Cd6SSeTe4 [P3m1]
functional: r2SCAN
lattice parameter a: 4.515 Å
unit-cell edge length c: 22.11 Å
density: 5.515 g/cm³
average nearest-neighbour interatomic distance: 2.733 Å

ordered Cd0.6Zn0.4Se [No. 44]
functional: PBEsol
lattice parameter a: 4.158 Å
unit cell dimension b: 21.00 Å
unit-cell edge length c: 5.893 Å
density: 5.569 g/cm³
average nearest-neighbour interatomic distance: 2.514 Å

Ga3Cu3SiSe8 [No. 81]
functional: HSE06
lattice parameter a: 5.652 Å
unit-cell edge length c: 10.67 Å
density: 5.163 g/cm³
average nearest-neighbour interatomic distance: 2.380 Å

Co5Fe2 [No. 71]
functional: PBEsol
lattice parameter a: 2.471 Å
unit cell dimension b: 3.479 Å
unit-cell edge length c: 17.34 Å
density: 9.053 g/cm³
average nearest-neighbour interatomic distance: 2.453 Å

PbSn3Pd8 [No. 6]
functional: r2SCAN
lattice parameter a: 5.749 Å
unit cell dimension b: 4.348 Å
unit-cell edge length c: 8.257 Å
density: 11.38 g/cm³
average nearest-neighbour interatomic distance: 2.705 Å
lattice parameter β (conventional cell): 90.47 deg

Ti2WSi2C5 [No. 160], at 7.5 GPa
functional: r2SCAN
lattice parameter a: 3.142 Å
unit-cell edge length c: 40.57 Å
density: 5.685 g/cm³
average nearest-neighbour interatomic distance: 1.922 Å
minimum first-shell coordination distance d_min of Si: 1.859 Å
maximum distance from Si to its first-shell neighbors: 1.907 Å

C14H6Mn2O6 [No. 2], at 6 GPa
functional: HSE06+D3
lattice parameter a: 6.111 Å
unit cell dimension b: 6.224 Å
unit-cell edge length c: 7.844 Å
density: 2.370 g/cm³
average nearest-neighbour interatomic distance: 1.178 Å
minimum first-shell coordination distance d_min of H: 1.068 Å
lab value: C14H6Mn2O6 (P-1): a = 6.764, b = 6.99, c = 8.232 Å (single crystal, 150 K, single-crystal X-ray diffraction, on the paper's own axes)

IrTiSi [No. 189]
functional: r2SCAN
lattice parameter a: 6.282 Å
unit-cell edge length c: 3.812 Å
density: 10.26 g/cm³
average nearest-neighbour interatomic distance: 2.492 Å